Computed values

cubic barium niobium oxide (BaNb2O6) [Fm-3m] by HSE06 hybrid DFT → net magnetic moment μ 0.00 μ_B/atom
orthorhombic CoC2N4H2 [Pnnm] by r2SCAN+rVV10 → average electron effective mass 2.52 m_0
ZnAs2O4 [P21/c] by a hybrid's calculation of manganese's light (HSE06 ΔSCF on r2SCAN+U's structure, scaled to measurement) → emission energy E_em of Mn²⁺ 2.151 eV
orthorhombic strontium lanthanum oxide (Sr2La2O5) [Cmce] by r2SCAN meta-GGA → net magnetic moment μ 0.00 μ_B/atom
rhombohedral AlCdAsSe [R3m], phosphorus on the selenium site by the study of a defect (r2SCAN+rVV10, against HSE06's band edges, with one trapped carrier's self-interaction removed) → defect formation energy (DFE) with E_F at the center of the band gap, under defect-favoring growth conditions 0.60 eV
alpha-quartz SiO2 by r2SCAN meta-GGA → ion-clamped dielectric constant 2.38, minimum optical phonon frequency at q = 0 129 1/cm, top of the phonon spectrum at Γ with the LO–TO correction applied 1243 1/cm; vs measured: electronic permittivity = 2.4 (α-quartz)
orthorhombic NaFeTe2O6 [Pbca] by r2SCAN+U → maximum magnetic moment on an individual atom 3.96 μ_B, saturation magnetisation μ_0M_s 0.00 T, magnetic energy difference ΔE = E_other − E_FM (lowest-energy other order) -13 meV per magnetic atom
HfSnO4 [Cmmm] by r2SCAN meta-GGA → particle elongation (Gibbs–Wulff construction) 1.19, particle flatness (Wulff model) 1.125, surface area fraction of the dominant form on the equilibrium crystal shape 37 %, mean surface energy of the equilibrium morphology 1.49 J m-2, energy of formation of a 5 nm nanocrystal -2.660 eV per atom, equilibrium morphology sphericity 0.93
orthorhombic Ta5Sn intermetallic [Cmmm] by r2SCAN meta-GGA → incompressibility 193 GPa
MnFeB3 [Cmcm], (131) surface by RPBE → hydrogen adsorption energy calculated with the RPBE functional -0.40 eV, RPBE-calculated adsorption energy E_ads for CH3 0.34 eV, E_ads(H) − E_ads(CH3) (RPBE) -0.74 eV
orthorhombic ordered Cd0.2Zn0.8Te0.8S0.2 [Imm2] by r2SCAN meta-GGA → atomic volume 27.8 Å³ per atom
monoclinic niobium tungsten oxide (Nb12WO33) [C2], (10-1)-oriented surface by r2SCAN meta-GGA → E_ad of H2O on a metal(loid) cation -1.16 eV, E_ad of NH3 on a metal(loid) cation -1.16 eV, ΔΔE_ads(H2O − NH3) at a metal/metalloid ion site 0.00 eV
tetragonal Ni2TbB2C (213) surface [I4/mmm], no spin by r2SCAN meta-GGA → surface energy per unit area 2.04 J m-2
orthorhombic zirconium titanium sulfide (ZrTi2S) [Cmcm], (130)-oriented surface by r2SCAN meta-GGA → r²SCAN ΔE_ads(H) -1.30 eV, *OH adsorption energy ΔE from r2SCAN -2.633 eV, r2SCAN adsorption energy of H relative to that of OH 1.33 eV
ZnAlAsS [Pmn21] by r2SCAN+rVV10 → ρ 3.94 g/cc, formation energy with respect to competing phases 2 meV per atom, atomization energy per atom 3.68 eV per atom
BaSrLa4O8 [Pmc21] by HSE06 hybrid DFT → net magnetic moment μ 0.00 μ_B/atom